Computed values

r2SCAN predicts that Eu6ZnIn in No. 187 (remark: doubtful) has an electronic DOS in a window of about ±0.2 eV centered on the Fermi energy of 1.072 states/eV per atom and a DOS spin polarization near E_F of 19.67 %.
EAM (force field) gives Ag2CoPb in Fm-3m (remark: not the ground state; without LO-TO splitting) a highest optical phonon frequency at Γ of 135 cm^-1.
PET-MAD-S 1.6 (machine-learned potential) predicts that Cs2SnICl5 in No. 107 (under biaxial strain of +1.5% in the (100) plane) has a total energy per atom referenced to zero strain of 0.995 meV/atom and an average in-plane normal stress (+ tensile, − compressive) of 0.306 GPa.
rev-vdW-DF2 predicts that ordered RuCl1.5Br1.5 in No. 38 (+3% [100] uniaxial strain, lateral dimensions fixed) has a mean nearest-neighbor separation of 2.424 angstrom, a shortest Ru–neighbor distance in the first coordination shell of 2.381 angstrom and a largest Ru–ligand distance in the first coordination shell of 2.494 angstrom.
r2SCAN gives a sheet of ZrSeTe an average in-plane Young's modulus Y_2D of 61.29 N/m.
r2SCAN gives LaGa3 in No. 221 a ΔE_f of -0.5 eV atom⁻¹.
PBEsol gives ordered In0.5Ga0.25Al0.25N in No. 6 an average volume per atom of 13 Å3/atom.
PBEsol gives In3As2Sb in No. 156 (shear strain of +2.4% between the [1-100] and [0001] directions) a total energy per atom referenced to zero strain of 1.050 meV/atom and a τ_shear of 0.463 GPa.
SevenNet-0 (machine-learned potential) predicts that monoclinic HfO2 in No. 14 has an average volume per atom of 12 Å3/atom. As measured, it has a volume of 11.53 Å³/atom (diffraction).
PBEsol predicts that beta-tridymite SiO2 in P63/mmc (-1.2% biaxial strain in the (0001) plane) has an average volume per atom of 17 Å3/atom. Experimentally, unstrained SiO2 (P63/mmc) has a volume of 15.23 Å³/atom (diffraction).
LDA gives Pb2TiSnO6 in Pmm2 (-0.75% biaxial strain in the (001) plane) a directionally averaged hole effective mass (harmonic mean) of 0.516 m₀, a total energy per atom referenced to zero strain of 0.855 meV/atom and an average in-plane normal stress (+ tensile, − compressive) of -1.354 GPa.
PBE predicts that rutile GeO2 (TiO2 (rutile) type input geometry) has an a of 4.470 angstrom, a c lattice constant of 2.894 angstrom, a mass density of 6.009 g/cm3, a mean nearest-neighbor separation of 1.892 angstrom and a shortest Ge–X distance (X any atom) of 1.892 angstrom. Measurements on GeO2 (P42/mnm) find a = 4.4, c = 2.9 Å (tetragonal) and a density of 6.239 g/cm³ (tetragonal, 298 K).
PBEsol predicts that IrCoAl2 in No. 123 has an electronic DOS in a window of about ±0.2 eV centered on the Fermi energy of 0.367 states/eV per atom and a mean magnitude of the group velocity on the Fermi surface of 3.350 10⁵ m/s.
SevenNet-0 (machine-learned potential) gives B20 FeSi (uniaxially strained by -1.6% along [111]) a softest optical mode frequency at q = 0 (negative if unstable) of 110.5 cm^-1.
HSE06@PBE gives ordered In0.5Ga0.5N in No. 156 (under biaxial strain of -1.2% in the (0001) plane) a calculated min. direct gap of 1.233 eV. As measured, In0.5Ga0.5N (alloy, wurtzite, P63mc) has a band gap of 1.75 eV (film, 295 K, optical absorption).
PBEsol predicts that Ta2S5 in No. 12 (pressurized to 0.5 GPa) has an a of 15.07 angstrom, a b-axis lattice constant of 4.663 angstrom, a c lattice constant of 4.929 angstrom, a mass density of 5.009 g/cm3, a mean nearest-neighbor separation of 2.277 angstrom and a shortest Ta–neighbor distance in the first coordination shell of 2.182 angstrom.
PBE predicts that ordered Hf0.75Zr0.25O2 in No. 1 has a softest optical mode frequency at q = 0 (negative if unstable) of 108.4 cm^-1.
r²SCAN0 gives LaLuScAlO6 in No. 146 a calculated E_gap of 6.6 eV.
HSE06@PBE predicts that Sn2OF2 in No. 12 (uniaxially strained by -0.75% along [001]) has a calculated min. direct gap of 3.379 eV.
r2SCAN predicts that Ni2Ge3 in No. 164 (remark: doubtful: it relaxed to a cell whose proportions differ from the given one's by over 8%) has an average volume per atom of 15 Å3/atom.
r2SCAN gives Mo3Al8 in No. 12 (uniaxially strained by -1% along [010]) an electronic DOS in a window of about ±0.4 eV centered on the Fermi energy of 0.168 states/eV per atom, a total energy per atom referenced to zero strain of 1.005 meV/atom and a uniaxial stress (+ tensile, − compressive) of -2.128 GPa.
LDA predicts that PbSrCuO3 in No. 44 has a ΔE_f of -1.7 eV atom⁻¹.
PBEsol gives La2NCl3 in No. 72 (+1% biaxial strain in (001), no Poisson relaxation) a total energy per atom referenced to zero strain of 1.372 meV/atom and an average in-plane normal stress (+ tensile, − compressive) of 1.033 GPa.
r2SCAN gives a sheet of As an average in-plane Young's modulus Y_2D of 58.97 N/m.
EAM (force field) gives PtCo2Ni in No. 123 a Hill shear modulus of 58.15 GPa, a VRH Young's modulus of 158.9 GPa, a single-crystal elastic constant C11 of 235.1 GPa, a single-crystal elastic constant C12 of 176.3 GPa, a single-crystal elastic constant C13 of 178.6 GPa and a single-crystal elastic constant C33 of 241.3 GPa.
PBEsol gives KLaRu2O6 in No. 123 (under biaxial strain of -3% in the (100) plane) a c lattice constant of 7.411 angstrom, a mass density of 6.886 g/cm3, a mean nearest-neighbor separation of 2.058 angstrom, a shortest K–neighbor distance in the first coordination shell of 2.785 angstrom, a largest K–ligand distance in the first coordination shell of 2.884 angstrom and a strain component in the direction normal to (100) of 2.408 %.
PBEsol predicts that ordered Na0.5Li0.5CoO2 in No. 25 (-2.4% [001] uniaxial strain, lateral dimensions fixed) (remark: doubtful) has an electronic DOS in a window of about ±0.2 eV centered on the Fermi energy of 0.388 states/eV per atom.
PET-OMat-S (machine-learned potential) gives Sr3CrN3 in P63/m (+3% uniaxial strain along [1-100], other dimensions held) a total energy per atom referenced to zero strain of 2.833 meV/atom and a uniaxial stress (+ tensile, − compressive) of 1.356 GPa.
mBJ gives KNaMgF4 in No. 107 (under biaxial strain of -2.4% in the (001) plane) a conduction-band effective mass of 0.64 m₀.
GFN1-xTB (tight binding) gives Al3P2As in No. 119 a bulk modulus B of 69 GPa.
PET-OMat-S (machine-learned potential) predicts that CoPO4 in P3121 has a Hill shear modulus of 16.14 GPa, a VRH Young's modulus of 39.97 GPa, a single-crystal elastic constant C11 of 39.24 GPa, a single-crystal elastic constant C12 of 13.62 GPa, a single-crystal elastic constant C13 of 17.94 GPa and a single-crystal elastic constant C33 of 56.37 GPa.
r2SCAN predicts that rock-salt BaS in No. 225 has an a of 6.422 angstrom, a mass density of 4.249 g/cm3 and a mean nearest-neighbor separation of 3.211 angstrom. When it is measured, a = 6.36 Å (NaCl type (B1)) and the density is 4.25 g/cm³ (cubic, 298 K).